DFT results

crystal; symmetry; case; functional; remark; result; experimental value
BaLa2Sb4; No. 166; -; DFT-r2SCAN; -; volume 36.6 Å³/atom; -
Bi4OSe2; R-3m; -; r²SCAN+rVV10; -; volume 27.3 Å³/atom; -
NbSiTc; No. 189; -; DFT-r2SCAN; -; energy of formation -0.68 eV/atom; -
AcLuS3; No. 63; start: r²SCAN; GW (G0W0 from r²SCAN); -; calculated band gap 2.16 eV; -
Bi5In4Pb; No. 160; -; DFT-r2SCAN; -; net moment 0.00 μB/atom; -
iron(III) bromide; No. 193; -; r²SCAN+rVV10; -; "largest atomic moment 3.88 μB; magnetisation 0.00 T; lead of parallel spins over the best other order -42.7 meV per magnetic atom"; FeBr3 (R-3): ordered moment 4.9 μB (single crystal, for Fe, 4.8 K, single-crystal neutron diffraction)
CsMgO4V; No. 173; -; DFT-PBE; -; net moment 0.00 μB/atom; -
Br5In3Mo; No. 12; -; r²SCAN+U; -; calculated least direct gap 1.73 eV; -
BaGe2S6Zn; No. 1; -; r²SCANh; -; energy of formation -1.01 eV/atom; -
F4Lu2O2Sr; No. 164; -; DFT-HSE06; -; calculated least direct gap 6.92 eV; -
Co3Sc2Si; No. 194; -; DFT-r2SCAN; -; "largest atomic moment 1.44 μB; magnetisation 0.00 T; size of the spin polarisation at Fermi level 0.0 %; lead of parallel spins over the best other order -6 meV per magnetic atom"; -
NiGa2; Fm-3m; no spin; DFT-r2SCAN; -; volume 14.8 Å³/atom; -
HfPaS4; No. 12; -; r²SCAN+rVV10; -; "density 6.01 g/cm³; energy above competing phases 112 meV/atom; cohesive energy 6.07 eV/atom; states at Fermi level 0.42 per eV per atom"; -
Sr(OH)2·H2O; No. 8; -; r²SCAN+rVV10; -; energy of formation -1.64 eV/atom; Sr(OH)2(H2O) (Pmc21): formation enthalpy -302.3 kcal/mol (298 K)
AgCl6CoRb2; No. 12; -; r²SCAN+U+rVV10; the magnetic order is undecided; net moment 0.00 μB/atom; -
rhombohedral lanthanum ferrite; No. 167; -; r²SCAN+U fit to orders, Monte Carlo; -; Néel temperature by the fit to orders 647 K; LaFeO3 (Pnma): Néel temperature 750 K (thermomagnetic analysis)
yttrium oxytungstate; No. 136; -; DFT-PBE; -; "density 6.13 g/cm³; cohesive energy 6.93 eV/atom"; Y2WO6 (P21/m): density 6630 kg/m³
CrIrO4; No. 65; -; r²SCAN+U; the magnetic order is undecided; net moment 0.27 μB/atom; -
AgF8W; No. 11; -; r²SCAN+U; -; calculated least direct gap 1.17 eV; -
Mn2Sb2Sr; No. 109; -; DFT-HSE06; -; net moment 0.00 μB/atom; -
BC3N3Na2; No. 189; -; DFT-r2SCAN; -; volume 14.0 Å³/atom; -
HLaTe; No. 194; -; DFT-PBE; -; calculated least direct gap 1.85 eV; -
D019 Al3Gd; -; -; DFT-r2SCAN; -; "density 4.97 g/cm³; energy above competing phases -22 meV/atom; cohesive energy 4.15 eV/atom; states at Fermi level 0.31 per eV per atom"; density 4.96 g/cm³ (hexagonal)
AlCs3NiO5; No. 63; -; r²SCAN+U; -; volume 22.6 Å³/atom; -